DFT results

HSE06+D3 run on Na2NiS2 (Cmc2_1, no. 36) finished: calculated bandgap energy = 2.4 eV
HSE06 run on Ag2SnTe2S (Cmc21) finished: calculated bandgap energy = 0.6 eV
r2SCAN run on tetragonal Ta5Si3 finished: calculated bandgap energy = 0.0 eV; vs experiment: band gap = 0 eV (metallic, no gap)
DD-r2SCANH with spin-orbit coupling run on Ga3SiCN3 (Pm, no. 6) finished: calculated bandgap energy = 4.4 eV
DD-r2SCANH with spin-orbit coupling run on Pb(BF4)Cl (Pmn21) finished: calculated bandgap energy = 6.5 eV
GW (G0W0 from HSE06) run on Ga8BiAs7 (F-43m), start: HSE06 finished: calculated bandgap energy = 0.7 eV
HSE06 run on CaMnTe2 (P-4m2, no. 115) finished: calculated bandgap energy = 3.1 eV
HSE06 run on ordered Ge0.75Si0.25O2 (P3_221, no. 154) finished: calculated bandgap energy = 5.8 eV
HSE06 with spin-orbit coupling run on MgCd3S4 (P-43m) finished: calculated bandgap energy = 2.7 eV
HSE06 run on LaRhI (P-3m1, no. 164) finished: calculated bandgap energy = 0.1 eV
HSE06 run on ilmenite-type LiNbO3 finished: calculated bandgap energy = 5.6 eV; vs experiment: LiNbO3 (R3c): optical gap = 3.72 eV (single crystal, nominally pure, congruent composition (Li-deficient), optical transmission edge)
DD-r2SCANH with spin-orbit coupling run on alpha-Zn2V2O7 finished: calculated bandgap energy = 5.0 eV
r2SCAN run on Zn3Se2S (Cc, no. 9) finished: calculated bandgap energy = 2.1 eV
HSE06+D3 run on ordered Cd0.75Zn0.25Te (I-42m, no. 121) finished: calculated bandgap energy = 1.8 eV
r2SCANh run on ilmenite-type ZnTiO3 (R-3) finished: calculated bandgap energy = 4.5 eV; vs experiment: band gap = 3.06 eV
r2SCAN run on Rh4Zn3Sb (I4/mmm) finished: calculated bandgap energy = 0.0 eV
HSE06 run on Cd4OF6 (P42/nmc) finished: calculated bandgap energy = 3.7 eV
DD-RSH-CAM with spin-orbit coupling run on Bi3VO7 (P-1, no. 2) finished: calculated bandgap energy = 4.4 eV
r2SCAN run on Ta3NbC (C2/m, no. 12) finished: calculated bandgap energy = 0.0 eV
HSE06 run on YBiO3 (R3c) finished: calculated bandgap energy = 4.5 eV; vs experiment: YBiO3 (defective fluorite-type cubic, Fm-3m): smallest direct gap = 3.6 eV (film, spectroscopic ellipsometry and optical transmission)
HSE06 run on Cu2CdGeTe3S (Cm, no. 8) finished: calculated bandgap energy = 0.7 eV
HSE06 run on CuIn5Se8 (P-42m) finished: calculated bandgap energy = 1.1 eV; vs experiment: CuIn5Se8 (P-42m): band gap = 1.32 eV (film)
r2SCANh run on LiSO3Cl (C2/m, no. 12) finished: calculated bandgap energy = 6.4 eV
r2SCAN run on thortveitite-type Ca2As2O7 (C2/m) finished: calculated bandgap energy = 4.5 eV
HSE06 run on BaMn2P2 (I4/mmm) finished: calculated bandgap energy = 1.0 eV
HSE06 run on Cu2GaAlO4 (P-3m1, no. 164) finished: calculated bandgap energy = 2.9 eV; vs experiment: CuAl0.5Ga0.5O2 (alloy, R-3m): band gap = 2.84 eV (optical absorption)
HSE06 run on CaB2C2 (I4/mcm) finished: calculated bandgap energy = 1.0 eV
an optimally tuned hybrid with spin-orbit coupling run on wurtzite-derived ZnSiN2 finished: calculated bandgap energy = 5.4 eV
HSE06 run on GaAlS3 (Cc, no. 9) finished: calculated bandgap energy = 3.3 eV
HSE06 run on RaAs8 (P-1, no. 2) finished: calculated bandgap energy = 1.0 eV
HSE06 run on Tl3BS3 (P2_1/m, no. 11) finished: calculated bandgap energy = 1.8 eV
HSE06 run on YCuTe2 (P3m1, no. 156) finished: calculated bandgap energy = 1.2 eV; vs experiment: YCuTe2 (low-temperature trigonal, P-3m1): band gap = 0.6 eV (ceramic)